Within PBEsol, monoclinic MgGaAlS₃Se (space group Cm) (remark: doubtful) is found to have a reciprocal of the direction-averaged inverse hole effective mass of 1.303 m₀. In experiments on unstrained CrCl3 (rhombohedral low-temperature phase, R-3), the saturation moment per atom is 0.75 μB (in a saturating field, 2 K, magnetization). cubic chromium trichloride (CrCl₃) (space group Pm-3m) (on the lattice of MoCl3) was studied in PBEsol, where its magnetic moment per atom equals 0.8 μB per atom. Within r²SCAN, rhombohedral BaHgZn₂ (space group R3m) (remark: doubtful) is found to have a volume per atom of 27 Å^3/atom. Within PET-OMAD-S (machine-learned potential), monoclinic ordered CsK₀.₅Rb₀.₅Se₃ (space group Cm) is found to have an incompressibility of 15 GPa.